CuZnS2 (I-42d) by DFT (r2SCAN) => crystallographic density Dx 4.36 g/cm³, E_hull (compound itself excluded from the hull) 66 meV atom⁻¹, cohesive energy 3.39 eV per atom, electronic DOS g(EF) 0.74 per eV per atom
MnP3O9 (Cc) by r2SCAN+U => average volume per atom 12.2 Å³ per atom [experiment: MnP3O9 (Pccn): volume 12.66 Å³/atom (diffraction)]
α-gallia by a fit to the RPA's screening (on r2SCAN's bands) => screening wavenumber 1.51 Å⁻¹
Bi2O2(SO3) (Pc) by hybrid DFT (HSE06) => calculated smallest valence-to-conduction band separation at the same k-point 4.17 eV, calculated band gap including spin-orbit coupling 3.52 eV
Tb3GaS2(010) surface (Immm) by DFT (r2SCAN) => E_vac − EF 3.33 eV
Zr6N5 (C2/m), neutral missing nitrogen atom, under nitrogen-rich conditions by DFT (r2SCAN) => formation enthalpy 3.65 eV
CaPtTeO6 (P312) by r2SCAN (on a learned potential's structures, which DFT didn't relax again where its forces were small, with any size correction from that potential's own relaxations) (remark: here with no correction for the supercell's size) => migration energy Em of Cu_i along the easiest route 0.281 eV
Gd3ScO6 (Ia-3) by DFT (r2SCAN) => crystallographic density Dx 6.90 g/cm³, E_hull (compound itself excluded from the hull) 42 meV atom⁻¹, cohesive energy 7.03 eV per atom